DFT results

O₇Sc₂Ti₂ [Fd-3m], at 4 gigapascals
functional: DFT-HSE06
unit-cell parameter a: 9.730 Å
density ρ: 4.293 g/cm³
mean nearest-neighbor separation: 1.969 Å
distance from scandium to the closest atom in its first coordination shell: 2.107 Å
maximum distance from Sc to its first-shell neighbors: 2.338 Å
volume change: -1.786 %

C₈H₉NSe [P-1], under biaxial strain of +0.75% in the (001) plane
functional: rVV10
unit-cell parameter a: 6.085 Å
unit cell dimension b: 7.945 Å
c-axis length: 8.555 Å
density ρ: 1.679 g/cm³
mean nearest-neighbor separation: 1.159 Å
distance from nitrogen to the closest atom in its first coordination shell: 1.040 Å

ordered CeSeBr₀.₅Cl₀.₅ [P-4m2], uniaxially strained by +1% along [001]
functional: DFT-PBEsol
unit-cell parameter a: 4.312 Å
c-axis length: 7.863 Å
density ρ: 6.286 g/cm³
mean nearest-neighbor separation: 2.966 Å
distance from selenium to the closest atom in its first coordination shell: 2.945 Å
maximum distance from Se to its first-shell neighbors: 3.774 Å

C₆H₁₆I₂N₂Pd [C2/c], at 1 gigapascals
functional: r2SCAN+rVV10
unit-cell parameter a: 7.725 Å
unit cell dimension b: 14.48 Å
c-axis length: 10.12 Å
density ρ: 2.927 g/cm³
mean nearest-neighbor separation: 1.270 Å
distance from palladium to the closest atom in its first coordination shell: 2.125 Å
observed: C6H16I2N2Pd (C2/c): a = 7.927, b = 14.691, c = 10.531 Å (single crystal, 100 K, single-crystal X-ray diffraction, on the paper's own axes)

Ge3Te4 [R-3m], at 4 GPa
functional: r2SCAN+rVV10
unit-cell parameter a: 3.921 Å
c-axis length: 39.86 Å
density ρ: 6.835 g/cm³
mean nearest-neighbor separation: 2.783 Å
distance from germanium to the closest atom in its first coordination shell: 2.741 Å
maximum distance from Ge to its first-shell neighbors: 2.984 Å

B₄Nb₃ [Immm], under biaxial strain of +0.8% in the (010) plane
functional: DFT-r2SCAN
unit-cell parameter a: 3.169 Å
unit cell dimension b: 3.284 Å
c-axis length: 14.21 Å
density ρ: 7.232 g/cm³
mean nearest-neighbor separation: 2.080 Å
distance from niobium to the closest atom in its first coordination shell: 2.374 Å
observed: B4Nb3 (Immm): a = 3.137, b = 3.305, c = 14.82 Å (diffraction, on the paper's own axes); unstrained B4Nb3 (Immm): density = 7.3 g/cm³

HfSnSe2Te2 [Pm], -2% biaxial strain in the (001) plane
functional: r2SCAN+D3(BJ)
unit-cell parameter a: 6.849 Å
unit cell dimension b: 3.752 Å
c-axis length: 13.41 Å
density ρ: 6.848 g/cm³
mean nearest-neighbor separation: 2.742 Å
distance from selenium to the closest atom in its first coordination shell: 2.581 Å

Co₃RuSi₈ [Cmmm], at 12 gigapascals
functional: DFT-r2SCAN
unit-cell parameter a: 7.439 Å
unit cell dimension b: 10.79 Å
c-axis length: 3.706 Å
density ρ: 5.609 g/cm³
mean nearest-neighbor separation: 2.263 Å
distance from ruthenium to the closest atom in its first coordination shell: 2.371 Å

MgMoO₆Sr₂ [P-1]
functional: DFT-PBEsol
unit-cell parameter a: 5.537 Å
unit cell dimension b: 5.537 Å
c-axis length: 5.578 Å
density ρ: 5.333 g/cm³
mean nearest-neighbor separation: 2.059 Å
observed: a = 5.569 Å (neutron powder diffraction, on the paper's own axes)

orthorhombic BaSi2 [Pnma], -0.75% biaxial strain in the (010) plane
functional: DFT-r2SCAN
unit-cell parameter a: 8.974 Å
unit cell dimension b: 6.783 Å
c-axis length: 11.51 Å
density ρ: 3.670 g/cm³
mean nearest-neighbor separation: 2.725 Å
distance from silicon to the closest atom in its first coordination shell: 2.381 Å
observed: BaSi2 (Pnma): a = 8.92, b = 6.75, c = 11.57 Å (diffraction, on the paper's own axes); unstrained BaSi2 (orthorhombic BaSi2 type, Pnma): density = 3.68 g/cm³

GeSi₁₃ [Cm], uniaxially strained by -0.8% along [010]
functional: DFT-r2SCAN
unit-cell parameter a: 16.85 Å
unit cell dimension b: 3.827 Å
c-axis length: 9.456 Å
density ρ: 2.573 g/cm³
mean nearest-neighbor separation: 2.353 Å
distance from germanium to the closest atom in its first coordination shell: 2.379 Å

thiogallate-type Al₂CdSe₄, under biaxial strain of +1.6% in the (001) plane
functional: DFT-r2SCAN
unit-cell parameter a: 5.914 Å
c-axis length: 10.55 Å
density ρ: 4.340 g/cm³
mean nearest-neighbor separation: 2.439 Å
distance from aluminum to the closest atom in its first coordination shell: 2.398 Å
maximum distance from Al to its first-shell neighbors: 2.404 Å
observed: unstrained Al2CdSe4 (defect chalcopyrite, I-4): a = 5.747, c = 10.68 Å (298 K); unstrained Al2CdSe4 (tetragonal, chalcopyrite type, I-4): density = 4.5 g/cm³ (experimental)